DFT results

formula  space group  experimental value  theory  result
Eu1 F12 Sb2  C2  -  r2SCAN+rVV10  site moments (Eu) 6.67 μB
Ca1 O4 Pt2  P4₂/mmc  -  r²SCAN  site moments (Pt) 0.10 μB; site moments (O) 0.06 μB
I2 Pu1  P6₃mc  -  r2SCAN+rVV10  site moments (Pu) 5.42 μB
Ag2 Cu2 F7  Fd-3m  -  r²SCAN  site moments (Ag) 0.14 μB; site moments (Cu) 0.95 μB
1T-chromium ditelluride  -  -  r2SCAN+rVV10  site moments (Cr) 2.96 μB; site moments (Te) -0.19 μB
Co1 O8 Tc2  P-3m1  -  r2SCAN+U+rVV10  site moments (Co) 2.61 μB
CePuCl5  P21/m  -  r2SCAN+rVV10  site moments (Ce) 1.17 μB; site moments (Pu) 5.14 μB
tetragonal diiron boride  I4/mcm  ordered moment = 1.9 μB (tetragonal CuAl2-type, for Fe)  r²SCAN  site moments (Fe) 2.45 μB; site moments (B) -0.18 μB
Ba2Sc2P2O  I4/mmm  -  r2SCAN+rVV10  site moments (Ba) 0.05 μB
Al1 Ba1 Ca1 Pd1  R3m  -  r2SCAN+rVV10  site moments (Ba) 0.11 μB; site moments (Ca) 0.03 μB; site moments (Pd) 0.06 μB; site moments (Al) 0.04 μB
Cr1 Ge1 Se3  R-3  -  r2SCAN+rVV10  site moments (Cr) 2.97 μB; site moments (Se) -0.07 μB
Br6 Ca1 Ce2  C2/m  -  r2SCAN+rVV10  site moments (Ce) 1.43 μB